Q: What does DFT (PBE) give for intermetallic ZrTaAl2 [P4/mmm, #123]?
A: The electronic density of states near the Fermi level (within about 0.2 eV) is 0.571 states/eV per atom.

Q: What does DFT (PBEsol) give for NbP [P-6m2]?
A: The crystal density is 6.597 g/cm³, the avg. NN distance r_NN is 2.524 Å, the unit-cell parameter a is 3.293 Å, the lattice constant c is 3.320 Å and the P-site bond length averaged over the 6 nearest neighbours is 2.524 Å.
Experimentally, NbP (tetragonal, I41md) has a density of 6.5 g/cm³ (298 K).

Task: estimate the DFT (PBEsol) result for intermetallic TaW2 [I4/mmm, #139].
Answer: crystal density 18.68 g/cm³, avg. NN distance r_NN 2.744 Å, unit-cell parameter a 3.186 Å, lattice constant c 9.608 Å and Ta-site bond length averaged over the 8 nearest neighbours 2.784 Å

Q: What does DFT (PBEsol) give for TiN (titanium nitride)?
A: The resistivity ρ at 300 K is 14.2 uOhm cm.
As measured, TiN (Fm-3m) has a resistivity of 21.7 μΩ cm (face-centred cubic).

Q: What does DFT (PBEsol) give for cubic boron arsenide (under uniaxial strain of +4.5% in the [111] direction, other dimensions fixed)?
A: The orientationally averaged effective hole mass (harmonic average) is 0.240 m_0, the strain energy per atom is 26.72 meV atom⁻¹ and the axial stress under uniaxial loading (tensile positive) is 13.50 GPa.

Task: estimate the rigid-ion Morse (force field) result for argutite (germanium dioxide) ((100) in-plane biaxial strain of +4.5%).
Answer: strain energy per atom 57.65 meV atom⁻¹ and mean in-plane stress σ_∥ (positive = tensile) 20.59 GPa

Q: What does DFT (PBEsol) give for PtCu2 [P-3m1]?
A: The calculated electronic band gap is 0.00 eV.

Q: What does PET-OMAD-S (machine-learned potential) give for zincblende beryllium sulfide?
A: The mean κ_lat (T = 300 K) is 205.3 W/mK and the isotropic average of the lattice thermal conductivity tensor at 300 K in the absence of isotopic disorder is 227.8 W/mK.

Task: estimate the DFT (PBEsol) result for GeSi2 [P3m1, #156] (at the lattice parameters of SnSi2).
Answer: calculated smallest direct gap 0.424 eV

Q: What does DFT (PBE) give for fluorite-type PtGa2 [Fm-3m, #225] ((110) in-plane biaxial strain of -1%)?
A: The electronic density of states near the Fermi level (within about 0.2 eV) is 0.418 states/eV per atom, the average Fermi velocity is 9.759 10⁵ m/s and the mean in-plane stress σ_∥ (positive = tensile) is -1.820 GPa.

Task: estimate the DFT (PBEsol) result for In (indium) [I4/mmm, #139] ((001) in-plane biaxial strain of +1%).
Answer: resistivity ρ at 300 K 8.4 uOhm cm
Experimentally, unstrained In (body-centred tetragonal, I4/mmm) has a resistivity of 8.37 μΩ cm (293 K).

Q: What does MACE-MPA-0 (machine-learned potential) give for B2 YMg?
A: The volume per atom is 27.6 Å3/atom.
In the lab, YMg (Pm-3m) shows a volume of 27.65 Å³/atom (diffraction).

Q: What does DFT (r2SCAN) give for AlBP2 [P-4m2, #115]?
A: The CBM effective mass is 0.45 m_0.

Task: estimate the PET-OMAD-S (machine-learned potential) result for intermetallic AgCuAl2 [Fm-3m, #225] (remark: doubtful: the cell is unstable against strain in DFT).
Answer: elastic tensor component C11 87.16 GPa, elastic tensor component C12 114.0 GPa and elastic tensor component C44 28.70 GPa

Task: estimate the GW (G₀W₀@PBEsol) result for ordered In0.5Al0.5P [P-4m2, #115] (at the lattice parameters of GaAlP2).
Answer: calculated electronic band gap 1.91 eV
When In0.5Al0.5P (alloy, F-43m) is measured, the smallest direct gap is 2.61 eV (film, 6e+17 carriers per cm³, p-type cladding layer in laser structure, photoreflectance).

Task: estimate the r2SCAN+SOC result for intermetallic NbPt [P63/mmc, #194].
Answer: formation energy per atom -0.24 eV/atom